Simulation summary

Calculations on Ba3 O7 Ti2 (Fmm2) with PBEsol (remark: without LO-TO splitting) yield a highest phonon wavenumber at q = 0 (without LO–TO splitting) of 610 cm-1. Calculations on InAl4N2P3 (R3m) (+1% biaxial strain in the (10-10) plane) with PBEsol (remark: without LO-TO splitting) yield a highest phonon wavenumber at q = 0 (without LO–TO splitting) of 686 cm-1. Calculations on Al4 Pd1 Si1 (P4/mmm) with PET-OMat-S (machine-learned potential) (remark: without LO-TO splitting) yield a highest phonon wavenumber at q = 0 (without LO–TO splitting) of 310 cm-1. Calculations on Ta4CuAu2 (Cmmm) (on the lattice of Ta4CuNi2) with PBEsol (remark: without LO-TO splitting) yield a highest phonon wavenumber at q = 0 (without LO–TO splitting) of 384 cm-1. With r2SCAN, we obtain for K2 Li2 Sn1 Te4 (Fmm2) (+1.2% biaxial strain in the (001) plane) (remark: without LO-TO splitting) a highest phonon wavenumber at q = 0 (without LO–TO splitting) of 350 cm-1. Calculations on zinc metastannate (Amm2) with PBE0+SOC (remark: without LO-TO splitting) yield a highest phonon wavenumber at q = 0 (without LO–TO splitting) of 767 cm-1. With r2SCAN, we obtain for Cu1 Na2 O2 Rb1 (I4/mmm) (remark: without LO-TO splitting) a highest phonon wavenumber at q = 0 (without LO–TO splitting) of 625 cm-1. Calculations on Ti2 W3 (R-3m) (+2% biaxial strain in the (0001) plane) with HSE06 (remark: without LO-TO splitting) yield a highest phonon wavenumber at q = 0 (without LO–TO splitting) of 277 cm-1. Calculations on Ni1 Pd1 Sn1 (P4/nmm) with HSE06 (remark: without LO-TO splitting) yield a highest phonon wavenumber at q = 0 (without LO–TO splitting) of 242 cm-1. With PBEsol, we obtain for Al2 As3 P1 Sr3 (C2) (+2.4% uniaxial strain along [100], other dimensions held) (remark: without LO-TO splitting) a highest phonon wavenumber at q = 0 (without LO–TO splitting) of 383 cm-1. With rVV10, we obtain for Se4 Sn1 Te4 W3 (Pmm2) (remark: without LO-TO splitting) a highest phonon wavenumber at q = 0 (without LO–TO splitting) of 243 cm-1. With PET-OMat-S (machine-learned potential), we obtain for nickel metasilicate (R3c) (remark: without LO-TO splitting) a highest phonon wavenumber at q = 0 (without LO–TO splitting) of 788 cm-1. Calculations on Ca2 Cd1 O6 S1 (R-3) with CHGNet 0.3.0+D3(BJ) (machine-learned potential) (remark: without LO-TO splitting) yield a highest phonon wavenumber at q = 0 (without LO–TO splitting) of 712 cm-1. Calculations on Al2 Ga1 In1 P4 (P-42m) (+2.4% uniaxial strain along [001]) with PBEsol (remark: without LO-TO splitting) yield a highest phonon wavenumber at q = 0 (without LO–TO splitting) of 418 cm-1. Calculations on ordered Ga0.625In0.375P (P3m1) with GFN1-xTB (tight binding) (remark: without LO-TO splitting) yield a highest phonon wavenumber at q = 0 (without LO–TO splitting) of 380 cm-1. With r2SCAN, we obtain for Ba2 Ga4 In1 Mg1 Zn2 (C222) (-1.5% biaxial strain in the (001) plane, other dimensions held) (remark: without LO-TO splitting) a highest phonon wavenumber at q = 0 (without LO–TO splitting) of 251 cm-1. Calculations on Au1 Cl5 Fr2 (P4/mmm) with r2SCAN (remark: doubtful: it relaxed to a cell whose proportions differ from the given one's by over 8%; without LO-TO splitting) yield a highest phonon wavenumber at q = 0 (without LO–TO splitting) of 321 cm-1. With r2SCAN+rVV10, we obtain for Cd1 Cl2 O2 Sn2 (C2/m) (on the lattice of Sn2ZnO2Cl2) (remark: without LO-TO splitting) a highest phonon wavenumber at q = 0 (without LO–TO splitting) of 521 cm-1. With PET-OMAD-S (machine-learned potential), we obtain for Ag1 Cl1 Sr1 Te1 (P4/nmm) (remark: without LO-TO splitting) a highest phonon wavenumber at q = 0 (without LO–TO splitting) of 228 cm-1. Calculations on Ge2 Ni1 Pt1 Si2 (R-3m) (+1.2% uniaxial strain along [0001]) with r2SCAN (remark: without LO-TO splitting) yield a highest phonon wavenumber at q = 0 (without LO–TO splitting) of 293 cm-1. Calculations on Cu1 O2 Rb5 Te1 (P4/mmm) with SevenNet-l3i5 (machine-learned potential) (remark: without LO-TO splitting) yield a highest phonon wavenumber at q = 0 (without LO–TO splitting) of 609 cm-1. Calculations on Cl4 Cs2 Yb1 (I4/mmm) with SevenNet-0 (machine-learned potential) (remark: without LO-TO splitting) yield a highest phonon wavenumber at q = 0 (without LO–TO splitting) of 219 cm-1. Calculations on Ag3 Cu1 Se6 Si2 (P1) (at 1 GPa) with PET-MAD-S 1.6 (machine-learned potential) (remark: without LO-TO splitting) yield a highest phonon wavenumber at q = 0 (without LO–TO splitting) of 461 cm-1. With PBEsol, we obtain for magnesium metasilicate ilmenite (+4.5% uniaxial strain along [0001]) (remark: without LO-TO splitting) a highest phonon wavenumber at q = 0 (without LO–TO splitting) of 748 cm-1. In the lab, unstrained MgSiO3 (R-3) shows a highest zone-centre phonon of 802 cm⁻¹ (powder, 293 K, Raman spectroscopy).